DFT results

cristobalite-type boron phosphate (space group I-4), +2.25% equibiaxial strain in (001) / r²SCAN / mean atomic volume: 11 Å3/atom; vs experiment: unstrained BPO4 (I-4): volume 10.38 Å³/atom (diffraction)